{"formula": "MgHgSn2As3P", "sg": "P1", "xc": "LDA", "V/N [Å³ per atom]": 26.8}
{"formula": "4H-ZnS", "sg": "P63mc", "xc": "GGA-PBEsol", "V/N [Å³ per atom]": 19.2, "expt.": "volume 19.81 Å³/atom (4-layer polytype, diffraction)"}